DFT results

## alpha-nitrogen (N), [110] axis strained uniaxially by -3.6%
HSE06+D3(BJ) results
calculated E_g (direct): 9.369 eV
measured: N2 (Pa-3): optical gap = 8.5 eV (film, 6 K, VUV absorption)

## SiC2N4 (Pn-3m), +1.2% (111) biaxial strain
evGW@r2SCAN results
remark: doubtful: the step to a band edge, which was taken from another method's bands, may not hold here
calculated E_g (direct): 7.125 eV

## Zr4Te5S (C2/m), -3% (010) biaxial strain
PET-OMAD-S (machine-learned potential) results
V/N: 24.3 A^3/atom

## Ba3Sr3Zn2CdSn3 (Imm2)
r2SCAN+D3(BJ) results
V/N: 33.8 A^3/atom

## calcium carbide (I4/mmm), +4.5% (001) biaxial strain
mBJ results
direction-averaged hole mass m_h (harmonic mean): 1.229 m_e

## In2BiP (P-4m2)
SevenNet-0+D3(BJ) (machine-learned potential) results
remark: doubtful: it relaxed to a cell whose proportions differ from the given one's by over 8%
isotropic shear modulus μ (Hill approximation): 7.70 GPa
polycrystalline Young's modulus (Hill): 21.74 GPa
elastic modulus C11: 51.04 GPa
elastic modulus C12: 31.69 GPa
elastic modulus C13: 36.87 GPa
elastic modulus C33: 57.15 GPa

## TiRuSb2O8 (Amm2)
r²SCAN results
DOS within ~0.4 eV of E_F: 0.397 states/eV per atom

## Ir7GeSi6 (P4/mmm)
GGA-PBEsol results
DOS within ~0.4 eV of E_F: 0.469 states/eV per atom